HSEsol predicts that ScInAl2N4 in P-4m2 (+2.4% biaxial strain in the (001) plane, other dimensions held) has a theoretical band gap of 2.81 eV.
HSE06 predicts that MgZr3C in Pm-3m has a lowest optical phonon at the zone centre (negative if imaginary) of 183.1 cm⁻¹.
MACE-MPA-0 (machine-learned potential) predicts that AuGaO8Se2 in C2/m, #12 (remark: doubtful: it relaxed to a cell whose proportions differ from the given one's by over 8%) has a lowest optical phonon at the zone centre (negative if imaginary) of -83.30 cm⁻¹.
PBEsol predicts that K2CaCdSb2 in P-4m2 has a formation energy of -0.64 eV per atom.
evGW0@r²SCAN predicts that Cd5Te6Zn in P31m, #157 has a theoretical band gap of 1.86 eV.
OFR2 predicts that AgO4Os in I-4, #82 (remark: doubtful: it includes the strain energy of another functional's geometry) has a formation energy of -0.58 eV per atom.
r²SCAN gives zincblende aluminum antimonide (+2.25% shear, axes [110] and [001]) an energy relative to the unstrained cell of 1.922 meV/atom and a shear stress of 0.929 GPa.
HSE06 predicts that Ru2HfSi in P4/mmm has a theoretical band gap of 0.00 eV.
HSE06 gives Cd6SSe7Zn2 in P3m1, #156 a volume of 27.1 Å³ per atom.
As measured, InP (F-43m) has a volume of 25.03 Å³/atom (diffraction). PET-OMAD-S (machine-learned potential) predicts that cubic indium(III) phosphide in F-43m, #216 has a volume of 25.4 Å³ per atom.
PBEsol gives In2AlBi3 in Cm (on the lattice of In2AlSb3) a density of states within about 0.2 eV of the Fermi level of 0.409 states/eV per atom.
PBEsol predicts that MoNbW4 in C2/m, #12 (-3% strain applied along the [010] axis) has a theoretical band gap of 0.00 eV.
mBEEF predicts that rutile tantalum dioxide in P4_2/mnm, #136 has a density of states within about 0.2 eV of the Fermi level of 0.373 states/eV per atom.
HISS gives Ag2CdSnSe2Te2 in Fmm2 a theoretical band gap of 0.66 eV.
PBEsol predicts that V2AlO in P63/mmc has a volume of 11.2 Å³ per atom.
r²SCAN gives GaLa3O12Sc4 in P-1, #2 (remark: without LO-TO splitting) a highest zone-center phonon of 695 cm⁻¹.